When ZnCr2O4 (Fd-3m) is measured, the formation enthalpy is -1539 kJ/mol (third-law analysis of published high-temperature equilibria). With PBE, we obtain for zinc chromite [I4_1/amd, No. 141] a formation energy of -1.97 eV per atom. Calculations on LaLuAl2O6 [Pm] with PBE (remark: doubtful: it includes the strain energy of another functional's geometry) yield a formation energy of -2.98 eV per atom. As measured, AuSn4 (Aea2) has a formation enthalpy of -39.5 kJ/mol (by solution calorimetry). With r²SCAN, we obtain for η-AuSn4 [Ccce] (remark: doubtful: it includes the strain energy of another functional's geometry) a formation energy of 0.02 eV per atom. Calculations on Ca3Zn2O5 [R-3m, No. 166] with PBEsol yield a formation energy of -2.33 eV per atom. With PBE, we obtain for Y3Cr13B2 [P6/mmm, No. 191] a formation energy of 0.15 eV per atom. With rev-vdW-DF2, we obtain for W3MoS8 [Pmm2] a formation energy of -0.99 eV per atom. Calculations on Ga4Al2N3P3 [P3m1, No. 156] with LDA yield a formation energy of -0.51 eV per atom. Calculations on KCNTe [Pbcm, No. 57] with WC (remark: doubtful: it includes the strain energy of another functional's geometry) yield a formation energy of -0.13 eV per atom.